body-centered tetragonal tin (I4/mmm) by PBE (remark: doubtful) => mean atomic volume 28 Å3/atom; vs expt.: volume = 29.51 Å³/atom (diffraction)
K$_{2}$CuSbI$_{6}$ (Fm$\bar{3}$m) by MACE-MPA-0 (machine-learned potential) => mean atomic volume 41 Å3/atom
CoPdCu (P$\bar{3}$m1) by EAM (force field) => mean atomic volume 13 Å3/atom
Y$_{2}$In$_{2}$AlN$_{5}$ (R$\bar{3}$m) by PBEsol => mean atomic volume 12 Å3/atom
Co3GeSi2 (Cmmm) by PET-OMat-S (machine-learned potential) => mean atomic volume 11 Å3/atom
rutile hafnia (P4$_{2}$/mnm) by PBEsol+U => mean atomic volume 12 Å3/atom; vs expt.: HfO2 (P21/c): volume = 11.53 Å³/atom (diffraction)
PbPSe$_{3}$ (P2$_{1}$/c) by vdW-DF2 => mean atomic volume 30 Å3/atom
Pt$_{2}$PdRuSi$_{4}$ (Pm) by PBE => mean atomic volume 15 Å3/atom
Fe$_{6}$CuSn$_{4}$ (R$\bar{3}$m) by PET-OMat-S (machine-learned potential) => mean atomic volume 16 Å3/atom
ordered Sc$_{0.8}$In$_{0.2}$N (Immm), -0.75% biaxial strain in the (100) plane by PET-OMat-S+D3(BJ) (machine-learned potential) => mean atomic volume 11 Å3/atom
GaAl5P6 (Cm) by PET-OMAD-S (machine-learned potential) => mean atomic volume 20 Å3/atom
NiAs-type MoN (P63/mmc), +0.75% uniaxial strain along [0001] by LDA => mean atomic volume 10 Å3/atom; vs expt.: unstrained MoN (P63mc): volume = 10.01 Å³/atom (diffraction)